Simulation summary

crystal	symmetry	functional	result	experiment
ordered Hg₀.₅Zn₀.₅Te	P4̄m2, #115	DFT (PBE)	ΔHf -0.42 eV per atom	-
orthorhombic perovskite BTO	-	MACE-MPA-0 (machine-learned potential)	volume 13.5 Å3/atom	volume = 12.87 Å³/atom (diffraction)